Calculated properties

Compound & Symmetry & Theory & K$_0$ [GPa] & experiment \\
\hline
kesterite silver zinc tin sulfide & - & r²SCAN & 62 & - \\
AlAs$_2$GeLiSi$_6$ & P3m1, trigonal & r²SCAN & 64 & - \\
CaO$_{11}$V$_4$ & C2/m, monoclinic & r²SCAN & 29 & - \\
BLiS$_3$Zn & Cc, monoclinic & r²SCAN & 43 & - \\
N$_4$NbSc$_3$ & Pm$\bar{3}$m, cubic & GGA-PBEsol & 248 & - \\
ordered Mg$_{0.625}$Zn$_{0.375}$Se$_2$ & R$\bar{3}$, rhombohedral & r²SCAN & 59 & - \\
Al$_2$BeO$_6$Si & I4$_1$/amd, tetragonal & r²SCAN & 221 & - \\
Y4Si3H4Br4F10 & P-1 & r²SCAN & 19 & - \\
Cr5C4N & Amm2 & r²SCAN & 369 & - \\
BiCeNTe$_2$ & P4/nmm, tetragonal & r²SCAN & 45 & - \\
AgCuO$_2$ & P2$_1$/c, monoclinic & r²SCAN & 101 & AgCuO2 (C2/m): bulk modulus 118.2 GPa (high-pressure X-ray powder diffraction to 36 GPa) \\
NaPtSeS & C2/m & r2SCAN+rVV10 & 45 & - \\
ReRuSc$_2$ & Fm$\bar{3}$m, cubic & r²SCAN & 153 & - \\
As$_2$Cd$_2$In$_2$MgSSe$_2$ & Imm2, orthorhombic & r²SCAN & 54 & - \\
B$_3$InO$_6$ & R$\bar{3}$, rhombohedral & r²SCAN & 62 & - \\
Al$_2$I$_4$La$_3$ & P$\bar{3}$m1, trigonal & r²SCAN & 18 & - \\
O$_9$Pb$_2$Re$_2$ & P$\bar{1}$, triclinic & r²SCAN & 14 & - \\
Mg4P6N12Te & I-43m & r²SCAN & 153 & - \\
antiferroelectric lead magnesium tungstate & - & r²SCAN & 99 & - \\
lithium vanadium oxyfluoride (Li$_2$VO$_2$F) & P6$_3$/mmc, hexagonal & r2SCAN+U & 118 & - \\
ordered Zr$_{0.5}$Ti$_{0.5}$C & R$\bar{3}$m, rhombohedral & r²SCAN & 242 & - \\
CRe$_2$W & P6$_3$/mmc, hexagonal & r²SCAN & 375 & - \\
NaLaO2 & I41/amd & r2SCAN+rVV10 & 87 & - \\
Bi$_3$Pt & Im$\bar{3}$, cubic & r2SCAN+rVV10 & 77 & - \\
SeTa$_2$ & P4/nmm, tetragonal & r²SCAN & 65 & - \\
As$_{12}$CoFe$_3$Lu & R$\bar{3}$, rhombohedral & r²SCAN & 129 & - \\
TlSe-type thallium indium diselenide & - & r2SCAN+rVV10 & 32 & - \\
GaMg$_2$Ni & P6$_3$/mmc, hexagonal & r²SCAN & 76 & - \\
AlGe$_8$Sb & Imm2, orthorhombic & r2SCAN+rVV10 & 68 & - \\
Dy$_6$O$_{12}$Re & P2$_1$/c, monoclinic & r²SCAN & 152 & - \\
CsPrMgS3 & Cmcm & r2SCAN+rVV10 & 28 & - \\
scandium borate (ScBO$_3$) & P2$_1$/c, monoclinic & r²SCAN & 184 & ScBO3 (R-3c): bulk modulus 166 GPa (synchrotron powder XRD in a diamond anvil cell at room temperature) \\